DFT (PBEsol) gives rutile GeO$_{2}$ ((001)-plane biaxial strain: +1%) a strain along the (001) plane normal of -0.599 %.

r2SCAN meta-GGA gives NbWSi [P$\bar{6}$2m] a theoretical electronic band gap of 0.00 eV.

DFT (PBE) gives Ta2CN [P3m1] (-3% biaxial strain in the (0001) plane) a D(E) averaged from about 0.2 eV below to about 0.2 eV above E$_{F}$ of 0.547 states/eV per atom, an average v$_{F}$ of 3.739 10⁵ m/s, an elastic strain energy of 21.73 meV/atom and a mean in-plane stress σ$_{∥}$ (positive = tensile) of -9.221 GPa.

DFT (PBEsol) gives Ga8PAs6Sb [Pmm2] (+2% biaxial strain in the (001) plane) a unit-cell edge length a of 8.219 Å, a unit cell dimension b of 8.222 Å, a c lattice constant of 5.565 Å, a crystallographic density D$_{x}$ of 5.123 g cm⁻³, an average nearest-neighbour interatomic distance of 2.454 Å and a minimum first-shell coordination distance d$_{min}$ of Ga of 2.385 Å.

HSE06@PBE predicts that ZrSnSSe$_{3}$ [P3m1] ((0001)-plane biaxial strain: +2.4%) has a theoretical electronic band gap of 1.28 eV.

rev-vdW-DF2 predicts that HfPtS$_{4}$ [P2/m] (-3.6% biaxial strain parallel to (100), zero out-of-plane strain) (remark: doubtful) has an electron band mass of 0.61 m₀.

DFT (PBEsol) predicts that BePr$_{3}$PSe$_{4}$ [P$\bar{4}$3m] (at 1 gigapascals) has a volume of 26.0 A^3/atom.

PET-OMat-S (machine-learned potential) gives Mn$_{3}$Fe$_{3}$Ga$_{2}$ [C2/m] a ΔE$_{f}$ of -0.07 eV per atom.

vdW-DF-cx gives BaAl$_{2}$ [Fd$\bar{3}$m] a D(E) averaged from about 0.2 eV below to about 0.2 eV above E$_{F}$ of 0.565 states/eV per atom, a Hill shear modulus of 32.95 GPa, a VRH-averaged elastic modulus E of 79.70 GPa, an elastic constant C$_{11}$ of 88.55 GPa, an elastic constant C$_{12}$ of 24.26 GPa and an elastic constant C$_{44}$ of 33.50 GPa.

DFT (PBEsol) gives Zn$_{2}$SnSe$_{2}$Te [Imm2] a volume of 22.3 A^3/atom.

DFT (PBEsol) gives ordered In$_{0.75}$Ga$_{0.25}$ [Cmmm] (at 3 gigapascals) a volume of 22.4 A^3/atom.

vdW-DF-cx predicts that WMo$_{2}$ [Fmmm] has a ΔE$_{f}$ of 0.00 eV per atom.

PET-MAD-S 1.6+D3(BJ) (machine-learned potential) gives V2O5 [P-1] (+1% biaxial strain in the (100) plane) an elastic strain energy of 2.005 meV/atom and a mean in-plane stress σ$_{∥}$ (positive = tensile) of 2.449 GPa.

HSE06 hybrid DFT gives VSnS$_{4}$ [P3m1] a theoretical electronic band gap of 0.44 eV.

DFT (PBE) gives Ta$_{2}$W$_{2}$C$_{3}$N [Fmm2] ((001)-plane biaxial strain: -4.5%) a D(E) averaged from about 0.2 eV below to about 0.2 eV above E$_{F}$ of 0.337 states/eV per atom, an elastic strain energy of 117.9 meV/atom and a mean in-plane stress σ$_{∥}$ (positive = tensile) of -41.05 GPa.

r2SCAN meta-GGA gives Al$_{6}$N$_{5}$P [Cm] a unit-cell edge length a of 11.90 Å, a unit cell dimension b of 3.217 Å, a c lattice constant of 7.631 Å, a crystallographic density D$_{x}$ of 3.091 g cm⁻³, an average nearest-neighbour interatomic distance of 1.926 Å and a conventional-cell β of 104.7 °.

DFT (PBE) predicts that NaCl-type SnSb has a volume of 29.6 A^3/atom. In experiments on SnSb (Fm-3m), the volume is 28.79 Å³/atom (diffraction).

MACE-MPA-0 (machine-learned potential) gives CuZnO$_{2}$ [P3m1] a Hill shear modulus of 24.02 GPa, a VRH-averaged elastic modulus E of 67.78 GPa, an elastic constant C$_{11}$ of 167.0 GPa, an elastic constant C$_{12}$ of 123.6 GPa, an elastic constant C$_{13}$ of 96.82 GPa and an elastic constant C$_{33}$ of 172.1 GPa.

PBE+U gives CdMnO$_{2}$ [C2/m] (+1.6% [100] uniaxial strain) (remark: doubtful) an elastic strain energy of 1.427 meV/atom and a uniaxial normal stress (compression negative) of 2.305 GPa.

HSEsol predicts that BiSbS$_{3}$ [Cm] has a theoretical lowest direct band-gap energy E$_{dir}$ of 0.744 eV.

SevenNet-0 (machine-learned potential) gives ordered CsO$_{3}$I$_{0.5}$Br$_{0.5}$ [Cm] ((001)-plane biaxial strain: -1%) an elastic strain energy of 0.304 meV/atom and a mean in-plane stress σ$_{∥}$ (positive = tensile) of -0.221 GPa.

DFT (PBEsol) gives CePdSn [F$\bar{4}$3m] a Poisson's ratio (Hill) of 0.336, a speed of sound (longitudinal, polycrystalline) of 4.112 km/s, a transverse acoustic velocity v$_{T}$ in polycrystalline form of 2.042 km/s and a Debye temperature from elastic constants of 235.9 K.

DFT (PBEsol) predicts that CsAlSe$_{2}$ [Fd$\bar{3}$m] has a lowest ω$_{opt}$(Γ) (< 0 if imaginary) of -94.60 cm-1 and an optical birefringence (extraordinary minus ordinary) of 0.000.

rev-vdW-DF2 predicts that Ge2SiC3 [P3m1] has a ΔE$_{f}$ of 0.82 eV per atom.

GW (G0W0@PBE) predicts that zinc-blende SiC (+3% [110] uniaxial strain) has a theoretical electronic band gap of 1.93 eV. As measured, unstrained SiC (3C, F-43m) has a band gap of 2.2 eV (bulk).

DFT (PBEsol) predicts that In3AlP4 [Pm] (on the lattice of In3AlAs4) has a harmonic mean of the directional hole effective masses of 0.127 m₀.

DFT-LDA predicts that ordered MoSSe$_{0.5}$Te$_{0.5}$ [P3m1] ((0001)-plane biaxial strain: +0.5%) has a lowest ω$_{opt}$(Γ) (< 0 if imaginary) of 28.95 cm-1.

r2SCAN meta-GGA predicts that B$_{2}$NP [P3m1] has a lowest ω$_{opt}$(Γ) (< 0 if imaginary) of 286.3 cm-1.

LAK gives InGaAl2Se6 [R3] a volume of 22.7 A^3/atom.

GFN1-xTB (tight binding) predicts that hexagonal InN has a volume of 17.4 A^3/atom. Experiment gives it a volume of 15.39 Å³/atom (diffraction).

EAM (force field) gives Zr$_{2}$TaCo$_{3}$ [Cm] (remark: doubtful: it relaxed to a cell whose proportions differ from the given one's by over 8%; without LO-TO splitting) a highest optical phonon frequency at Γ of 273 cm-1.

DFT (PBEsol) gives Cu$_{3}$Mn [Pmmm] (+3% biaxial strain parallel to (001), zero out-of-plane strain) an average nearest-neighbour interatomic distance of 2.537 Å, a minimum first-shell coordination distance d$_{min}$ of Mn of 2.557 Å and a maximum first-shell bond length around manganese of 2.633 Å.